First-principles data

| crystal | symmetry | system | theory | volume [Å³/atom] | lab value |
|---|---|---|---|---|---|
| rhombohedral LiAgF2 | R-3m | - | GGA-PBEsol | 11.7 | - |
| tetragonal MgLa3Y2 | P4/mmm | uniaxially strained by -0.75% along [110] | OFR2 | 33.0 | - |
| tetragonal Ge5Si | I-4m2 | - | GFN1-xTB (tight binding) | 23.9 | - |
| hexagonal MoCu3 | P6_3/mmc | - | r²SCAN | 12.6 | - |
| trigonal InAl2AsSb2 | P3m1 | - | HSE | 29.0 | - |
| tetragonal K5AuI4 | I4/mmm | - | r²SCAN | 43.3 | - |
| rhombohedral ordered GaP0.125As0.375Sb0.5 | R3m | - | r²SCAN | 25.4 | - |
| tetragonal ordered In0.75Ga0.25P | P-4m2 | - | PET-OMAD-S (machine-learned potential) | 24.0 | - |
| cubic TaRhRuCu | F-43m | - | PET-OMat-S (machine-learned potential) | 14.5 | - |
| rhombohedral BiGaF6 | R-3 | ε_biax = +1% in the (11-20) plane | PET-OMAD-S (machine-learned potential) | 16.0 | - |
| orthorhombic BaAl2Se4 | Ama2 | - | MACE-MPA-0 (machine-learned potential) | 30.7 | - |
| tetragonal ordered In0.4Ga0.4Al0.2P | I-4m2 | - | GGA-PBEsol | 22.2 | - |
| anatase (TiO2) | - | ε_biax = +1% in the (100) plane | r²SCAN | 11.6 | unstrained TiO2 (I41/amd): volume 11.37 Å³/atom (298 K, diffraction) |
| Z-phase TaCrN | P4/nmm | +0.75% biaxial strain in the (001) plane | GGA-PBEsol | 11.0 | - |
| triclinic AlGaNP | P1 | - | r2SCAN+D3(BJ) | 15.1 | - |
| PbSn3Se4 | Cmmm | - | CAM-B3LYP | 29.2 | - |